Simulation summary

| Compound | Symmetry | Case | Functional | Result | observed |
|---|---|---|---|---|---|
| Cd2ZnS2Te | Imm2 | - | r²SCAN | wavenumber of the lowest-lying optical phonon at the Brillouin zone centre (negative if imaginary) 44.18 cm-1; lattice thermal conductivity at 300 K, averaged over x, y and z 6.522 W/(m K); average lattice thermal conductivity of the isotopically pure crystal at 300 K 6.724 W/(m K) | - |
| Li₂CdSnBr₆ | R3 | - | PBEsol | wavenumber of the lowest-lying optical phonon at the Brillouin zone centre (negative if imaginary) 51.57 cm-1 | - |
| Hf₃S₂SeTe₃ | R3 | (0001) in-plane biaxial strain of -3%, no out-of-plane cell relaxation | rVV10 | wavenumber of the lowest-lying optical phonon at the Brillouin zone centre (negative if imaginary) 64.55 cm-1 | - |
| AgAuCl₄ (silver tetrachloroaurate) | C2/c | (001) in-plane biaxial strain of +2%, no out-of-plane cell relaxation | rVV10 | wavenumber of the lowest-lying optical phonon at the Brillouin zone centre (negative if imaginary) 25.85 cm-1 | - |
| YGe₃ | Cmcm | (010)-plane biaxial strain: +1.6% | PBEsol | wavenumber of the lowest-lying optical phonon at the Brillouin zone centre (negative if imaginary) 53.25 cm-1 | - |
| InGa₂BSb₃P | Cm | (010)-plane biaxial strain: -1% | r²SCAN | wavenumber of the lowest-lying optical phonon at the Brillouin zone centre (negative if imaginary) 32.16 cm-1 | - |
| ZrTiSb | P4/nmm | - | PET-MAD-S 1.6 (machine-learned potential) | wavenumber of the lowest-lying optical phonon at the Brillouin zone centre (negative if imaginary) 65.34 cm-1 | - |
| La₂YScO₆ | P-6m2 | - | PBEsol | wavenumber of the lowest-lying optical phonon at the Brillouin zone centre (negative if imaginary) 88.37 cm-1; mean clamped-ion dielectric constant 3.846; zero-frequency electronic refractive index (directional average) 1.961; birefringence n_∥ − n_⊥ relative to the optic axis 0.269 | - |
| Pb₃Sc₄O₉ | R-3 | keeping the Ba₃Sc₄O₉ lattice | HSE06 | wavenumber of the lowest-lying optical phonon at the Brillouin zone centre (negative if imaginary) -128.0 cm-1 | - |
| spinel ZnGa2O4 | Fd-3m | -1.5% uniaxial strain along [111] | PBEsol | wavenumber of the lowest-lying optical phonon at the Brillouin zone centre (negative if imaginary) 125.5 cm-1; mean clamped-ion dielectric constant 4.232; zero-frequency electronic refractive index (directional average) 2.057; birefringence n_∥ − n_⊥ relative to the optic axis -0.014 | unstrained ZnGa2O4 (Fd-3m): electronic permittivity = 3.78 (single crystal, infrared ellipsometry); unstrained ZnGa2O4 (spinel, Fd-3m): refractive index = 1.948 (single crystal, at 600 nm, ellipsometry) |
| CoPSe (cobalt phosphoselenide) | Pmn2₁ | - | PBEsol | wavenumber of the lowest-lying optical phonon at the Brillouin zone centre (negative if imaginary) 155.6 cm-1 | - |
| ScZr₂N₃ | Immm | - | PBEsol | wavenumber of the lowest-lying optical phonon at the Brillouin zone centre (negative if imaginary) 190.8 cm-1; electron-phonon coupling parameter 0.481; mean free path of electrons at 300 K 8.645 nm | - |
| CsLaSe₂ | P-3m1 | - | PBEsol | wavenumber of the lowest-lying optical phonon at the Brillouin zone centre (negative if imaginary) 40.00 cm-1; mean clamped-ion dielectric constant 5.443; lattice thermal conductivity at 300 K, averaged over x, y and z 1.607 W/(m K); lattice thermal conductivity perpendicular to the c axis at 300 K 1.916 W/(m K); c-axis component of the lattice thermal conductivity tensor at 300 K 0.990 W/(m K); average lattice thermal conductivity of the isotopically pure crystal at 300 K 1.614 W/(m K) | - |
| Sr₃Zn₂P₄ | C2/m | - | r²SCAN | wavenumber of the lowest-lying optical phonon at the Brillouin zone centre (negative if imaginary) 87.33 cm-1 | - |
| LaY₂NC₂ | P-3m1 | (0001)-plane biaxial strain: -2% | PET-OMAD-S (machine-learned potential) | wavenumber of the lowest-lying optical phonon at the Brillouin zone centre (negative if imaginary) 77.01 cm-1 | - |
| Si₄GeSn₃ | Pmm2 | at p = 2 GPa | HSE06 | wavenumber of the lowest-lying optical phonon at the Brillouin zone centre (negative if imaginary) 67.36 cm-1 | - |
| HfTaNbCu | F-43m | - | PBEsol | wavenumber of the lowest-lying optical phonon at the Brillouin zone centre (negative if imaginary) 135.7 cm-1; electron-phonon coupling parameter 0.467; mean free path of electrons at 300 K 4.194 nm | - |
| Pb₃S₂Se | C2/c | - | r²SCAN | wavenumber of the lowest-lying optical phonon at the Brillouin zone centre (negative if imaginary) 10.49 cm-1 | - |
| ReInAl₂ | I4/mmm | keeping the MnInAl₂ lattice | SevenNet-0 (machine-learned potential) | wavenumber of the lowest-lying optical phonon at the Brillouin zone centre (negative if imaginary) 63.19 cm-1 | - |
| SrH₂PbO₂BrCl | Cm | uniaxial [100] strain of +2% | r²SCAN | wavenumber of the lowest-lying optical phonon at the Brillouin zone centre (negative if imaginary) 48.66 cm-1; mean clamped-ion dielectric constant 3.505; zero-frequency electronic refractive index (directional average) 1.872 | - |
| B2 CoFe | Pm-3m | -3% biaxial strain in the (111) plane | EAM (force field) | wavenumber of the lowest-lying optical phonon at the Brillouin zone centre (negative if imaginary) 270.0 cm-1 | - |
| La₂ZnSi | Fm-3m | - | MACE-MPA-0 (machine-learned potential) | wavenumber of the lowest-lying optical phonon at the Brillouin zone centre (negative if imaginary) 76.21 cm-1 | - |
| PtSnSeS₂ | C2/m | (010)-plane biaxial strain: -2.25% | rVV10 | wavenumber of the lowest-lying optical phonon at the Brillouin zone centre (negative if imaginary) 27.10 cm-1 | - |
| PTe | I4/mmm | - | r²SCAN | wavenumber of the lowest-lying optical phonon at the Brillouin zone centre (negative if imaginary) 19.73 cm-1 | - |
| BaSr₂S₃ | Immm | - | PBEsol | wavenumber of the lowest-lying optical phonon at the Brillouin zone centre (negative if imaginary) -98.67 cm-1 | - |
| Au₄Li | I4/mmm | - | PBEsol | wavenumber of the lowest-lying optical phonon at the Brillouin zone centre (negative if imaginary) 38.94 cm-1; phonon contribution to the basal-plane electrical resistivity at 300 K 2.787 μΩ·cm; ρ_c (phonon-limited, 300 K) 8.162 μΩ·cm; electron-phonon coupling parameter 0.218; mean free path of electrons at 300 K 28.65 nm | - |
| LaHg₃Al | I4mm | (001)-plane biaxial strain: +1% | PBEsol | wavenumber of the lowest-lying optical phonon at the Brillouin zone centre (negative if imaginary) 29.50 cm-1 | - |
| BAlAs2 | Pmm2 | +3% biaxial strain in the (001) plane, other dimensions held | PBEsol | wavenumber of the lowest-lying optical phonon at the Brillouin zone centre (negative if imaginary) 74.65 cm-1 | - |
| tetragonal perovskite barium titanate | - | - | SOGGA | wavenumber of the lowest-lying optical phonon at the Brillouin zone centre (negative if imaginary) -106.1 cm-1; mean clamped-ion dielectric constant 6.398; zero-frequency electronic refractive index (directional average) 2.529; birefringence n_∥ − n_⊥ relative to the optic axis -0.114 | electronic permittivity = 5.4, refractive index = 2.4 (perovskite), size of the birefringence = 0.064 (single crystal, at 600 nm) |
| L12 Ni₃Co | Pm-3m | - | HSE06 | wavenumber of the lowest-lying optical phonon at the Brillouin zone centre (negative if imaginary) 197.7 cm-1 | - |
| In₂TaAsO₈ | Cmmm | - | HSE06 | wavenumber of the lowest-lying optical phonon at the Brillouin zone centre (negative if imaginary) -65.70 cm-1 | - |
| Ni3Zn | P4/mmm | - | PBEsol | wavenumber of the lowest-lying optical phonon at the Brillouin zone centre (negative if imaginary) 149.4 cm-1 | - |